| formula | symmetry | system | theory | remark | result | experiment |
|---|---|---|---|---|---|---|
| Ag5Cr2F12 | P-1, No. 2 | - | DFT (r2SCAN) | - | compression modulus 46 GPa | - |
| Er4CdS2 | Cmcm | - | DFT (r2SCAN) | - | compression modulus 80 GPa | - |
| PaZnGa | P6_3/mmc, No. 194 | (10-11) slab | DFT (r2SCAN) | - | surface energy σ 1.53 J m⁻² | - |
| HgCd4S5 | R3m, No. 160 | - | Boltzmann transport at a constant relaxation time (r2SCAN's bands fitted to HSE06's, with spin-orbit coupling) | - | n-type power factor anisotropy at 600 K (best-axis peak over worst-axis value at the same doping) 1.4; thermoelectric power factor (PF) anisotropy ratio, best/worst axis, with hole doping optimised for the best axis (T = 600 K) 3.1; p-type Fermi surface complexity factor Nv*K* (10²¹ cm⁻³, 600 K) 0.9 | - |
| La2GeCl2 | P-3m1, No. 164 | - | Boltzmann equation in r2SCAN+rVV10 | - | r2SCAN BTE coherent share of κ_lat at 300 K 3.83 %; r2SCAN Boltzmann-transport lattice thermal conductivity anisotropy (highest/lowest direction) at 300 K 1.69; lattice thermal conductivity along the least conductive direction at 300 K (BTE, r2SCAN) 1.84 W/m·K; mean phonon Γ/ω at 300 K (r2SCAN BTE) 2.12 %; Tr(κL)/3 at 300 K from DFT (r2SCAN) and the Boltzmann transport equation 2.70 W/m·K | - |
| Y4NiMn3O12 | P-1, No. 2 | temperature: 300 | hybrid DFT (HSE06) | without scattering by spins, k-mesh untested | highest principal lattice thermal conductivity at 300 K from the Peierls–Boltzmann equation with the HSE06 hybrid functional 5.88 W/m·K; average isotopically pure lattice thermal conductivity at 300 K (BTE, HSE06) 5.40 W/m·K; HSE06 lattice thermal conductivity in the a direction at 300 K from the phonon BTE 5.72 W/m·K; lattice contribution to the thermal conductivity along b at 300 K (Boltzmann transport, HSE06 hybrid functional) 5.42 W/m·K; HSE06 lattice thermal conductivity κ_lat in the c direction at 300 K from the phonon Boltzmann equation 5.02 W/m·K | - |
| Sc2InAl | P4/mmm, No. 123 | (102) slab | DFT (r2SCAN) | - | surface energy σ 1.21 J m⁻² | - |
| grattarolaite (Fe3O3(PO4)) | - | - | Boltzmann equation in the hybrid HSE06 | without scattering by spins | HSE06 Boltzmann-transport lattice thermal conductivity anisotropy (highest/lowest direction) at 300 K 1.00; lattice contribution to the thermal conductivity at 300 K, minimized over direction (Boltzmann equation, HSE06 hybrid functional) 5.21 W/m·K; HSE06 lattice thermal conductivity κ_lat at 300 K, averaged over x, y and z 5.21 W/m·K | - |
| Sc2MoO6 | P321, No. 150 | - | PBE0 | - | high-frequency relative permittivity 4.78; min ω_opt(Γ) -19 cm-1; maximum zone-center phonon frequency with LO-TO splitting 845 cm-1 | - |
| Ba2PdGa7 | P-4m2, No. 115 | (111) slab | DFT (r2SCAN) | - | work function 3.40 eV | - |
| rutile SnO2 | - | - | DFT (r2SCAN) | - | cell volume per atom 12.1 Å³ per atom | volume = 11.92 Å³/atom (diffraction) |
| YRhGe2 | Cmcm, No. 63 | (001) slab | DFT (r2SCAN) | - | work function 4.18 eV | - |